{"compound": "ordered GeZr0.5Ti0.5O4", "space_group": "Imm2, no. 44", "system": "in the Hf2ZrTiO8 lattice", "method": "HSE06", "calculated smallest direct gap [eV]": 2.697}
{"compound": "SnCd3Te4", "space_group": "I-42m, no. 121", "method": "PET-OMAD-S (machine-learned potential)", "energy of formation [eV/atom]": -0.24}
{"compound": "ordered Mg0.25Zn0.75Se0.5Te0.5", "space_group": "P3m1, no. 156", "system": "(0001) plane strained biaxially by -2.4%", "method": "SevenNet-0 (machine-learned potential)", "energy relative to the unstrained cell [meV/atom]": 8.211, "mean in-plane stress, positive in tension [GPa]": -2.004}
{"compound": "RbLi2AsBr6", "space_group": "R-3, no. 148", "method": "LDA", "mean electron mass [m_e]": 0.68}
{"compound": "ScAgS2", "space_group": "P-421m", "method": "PBEsol", "elastic constant C13 [GPa]": 63.69, "elastic constant C33 [GPa]": 109.0, "elastic constant C44 [GPa]": 43.38, "Poisson's ratio (Hill average)": 0.299, "longitudinal speed of sound in a polycrystal [km/s]": 5.172, "transverse speed of sound in a polycrystal [km/s]": 2.771}
{"compound": "RhPd3Zn4", "space_group": "P4/mmm, no. 123", "method": "HSE06", "remark": "without LO-TO splitting", "top optical phonon [cm-1]": 229}
{"compound": "SrPb5S6", "space_group": "C2/m", "system": "at 1.5 GPa", "method": "HSE06", "calculated smallest direct gap [eV]": 1.466}
{"compound": "Nb2MoRu", "space_group": "P4/mmm, no. 123", "method": "PET-OMAD-S (machine-learned potential)", "elastic constant C44 [GPa]": 70.40, "Poisson's ratio (Hill average)": 0.326, "longitudinal speed of sound in a polycrystal [km/s]": 5.819, "transverse speed of sound in a polycrystal [km/s]": 2.959, "elastic Debye temperature [K]": 393.1}
{"compound": "Pb3SrO4", "space_group": "Cmmm, no. 65", "method": "r2SCAN", "volume [Å³/atom]": 17.6}
{"compound": "ordered ZrTa1.5Nb1.5O6", "space_group": "P1, no. 1", "method": "PBEsol", "remark": "doubtful", "static permittivity": 14.9}
{"compound": "ordered ZnS0.25Se0.5Te0.25", "space_group": "R3m, no. 160", "method": "r2SCAN0", "calculated smallest direct gap [eV]": 2.349}
{"compound": "WPtAl", "space_group": "P4/nmm, no. 129", "method": "r2SCAN", "resistivity from phonons at 300 K (in the basal plane) [μΩ cm]": 11.96, "resistivity from phonons at 300 K (along c) [μΩ cm]": 33.63, "electron-phonon coupling constant λ": 0.440, "electrons' mean free path at 300 K [nm]": 10.46}
{"compound": "Zr3TaN", "space_group": "Pm-3m, no. 221", "method": "PET-OMAD-S (machine-learned potential)", "remark": "without LO-TO splitting", "top optical phonon [cm-1]": 525}
{"compound": "Ba3Lu4O9", "space_group": "R3, no. 146", "system": "uniaxial strain ε = +1.5% along [1-100]", "method": "PBEsol", "calculated band gap [eV]": 3.40, "experiment": "unstrained Ba3Lu4O9 (R3): band gap = 5.64 eV (powder, diffuse reflectance)"}
{"compound": "K2Pd3Se4", "space_group": "Fmmm, no. 69", "method": "r2SCAN+D3(BJ)", "mean electron mass [m_e]": 0.57}
{"compound": "VMoIrAu", "space_group": "Pmmm, no. 47", "method": "PBEsol", "density of states within about 0.2 eV of the Fermi level [states/eV per atom]": 0.722, "mean Fermi velocity [10⁵ m/s]": 3.797, "shear modulus (Hill average) [GPa]": 145.8, "Young's modulus (Hill average) [GPa]": 371.7, "Drude plasma energy (mean over directions) [eV]": 5.311, "resistivity times mean free path, ρλ (mean over directions) [10⁻¹⁶ Ω m²]": 9.314}